Formula, Space group, Case, Method, Remark, Result, measured
In2Ga4Se3S3, -, sheet, PBEsol, doubtful, electron affinity 4.1 eV, -
gamma-magnesium silver antimonide, -, "+2.4% biaxial strain in the (001) plane, other dimensions held", LDA, -, density of states within about 0.2 eV of the Fermi energy 0.181 states/eV per atom; mean Fermi velocity ⟨vF⟩ 7.177 10⁵ m/s, -
PdPtGe2, "Pmn21, orthorhombic", -, PBEsol, -, atomic volume 16 Å³/atom, -
cadmium dichloride, "P-3m1, trigonal", -, LDA, -, calculated smallest valence-to-conduction band gap at the same k-point 3.627 eV, "CdCl2 (R-3m): band gap = 6.4 eV (single crystal, near-normal-incidence reflectance)"
WVS4, P-6m2, -, optB88-vdW, -, magnetic moment 0.1 μB/atom, -
GaBNP, "Pmm2, orthorhombic", -, HSE06, -, calculated smallest valence-to-conduction band gap at the same k-point 0.761 eV, -
lithium cesium chromate, "F-43m, cubic", +3% biaxial strain in the (111) plane, PBE, without LO-TO splitting, top zone-centre optical mode 912 1/cm, -
CoNiAu2Sn4, "C2/m, monoclinic", -1.5% biaxial strain in the (001) plane, SevenNet-l3i5 (machine-learned potential), -, strain-induced change in total energy 2.581 meV per atom; avg. in-plane stress (+ = tension) -1.383 GPa, -
α-Ti, P63/mmc, at 12 GPa, GFN1-xTB (tight binding), -, atomic volume 17 Å³/atom, Ti (P63/mmc) at ambient pressure: volume = 17.66 Å³/atom (diffraction)
Cu2NiSn, "F-43m, cubic", at 10 GPa, LDA (VWN), -, density of states within about 0.2 eV of the Fermi energy 0.364 states/eV per atom; mean Fermi velocity ⟨vF⟩ 8.799 10⁵ m/s, -
GeBiSb3S7, "P3m1, trigonal", -, HSE06@PBE, -, calculated energy gap 0.8 eV, -
CuGaOS, "P3m1, trigonal", -, MACE-MPA-0 (machine-learned potential), -, second-order elastic constant C44 18.01 GPa; Hill-averaged Poisson ratio 0.429, -